DFT results

Compound  Space group  System  Method  Volume [Å³ per atom]  measured
hafnium vanadium platinum silicide Hf2VPtSi4  Pm  under uniaxial strain of +1% in the [100] direction  PBEsol  15.7  -
tantalum niobium carbide TaNb2C3  P-3m1  -  MACE-MPA-0 (machine-learned potential)  11.4  -
gallium aluminum arsenide Ga5AlAs6  P-4m2  under an applied pressure of 6 GPa  PBEsol  21.1  -
NbTiCN  Cm  -  r2SCAN  10.4  -
strontium calcium zirconium oxide SrCaZr2O6  I-42m  under uniaxial strain of +1% in the [001] direction  rigid-ion Morse (force field)  13.8  -
Ir4GeSi3  Pm  -  revPBE  15.0  -
cadmoselite (cadmium selenide)  -  under uniaxial strain of +3% in the [11-20] direction  PBE  29.8  unstrained CdSe (P63mc): volume 28.05 Å³/atom (diffraction)
AsNbO4  Pmn21  -  SevenNet-0+D3(BJ) (machine-learned potential)  14.3  -
willemite-II Si3N4  I-43d  at 6 GPa  MACE-MPA-0 (machine-learned potential)  9.5  Si3N4 (P63/m) at ambient pressure: volume 10.39 Å³/atom (200 K, diffraction)
thallium gallium antimonide TlGa2Sb3  I-4m2  -  LDA  30.3  -
Ti3Se2O4  C2  +3% biaxial strain in the (001) plane  PET-OMat-S (machine-learned potential)  26.1  -
lithium nickel silver fluoride LiNi6Ag2F18  P321  -  PBE+U  11.8  -
SnGeO4  F-43m  -  SevenNet-l3i5+D3(BJ) (machine-learned potential)  25.1  -
nickel gallium antimonide Ni2GaSb  Pmn2_1  -  PBEsol  14.7  -
güggenite (MgCu2O3)  -  under biaxial strain of -1.5% in the (001) plane  PBEsol  9.8  unstrained MgCu2O3 (Pmmn): volume 9.94 Å³/atom (diffraction)
CuAu-I-type Ga2AsSb  -  under biaxial strain of +1.2% in the (001) plane  LDA  25.2  -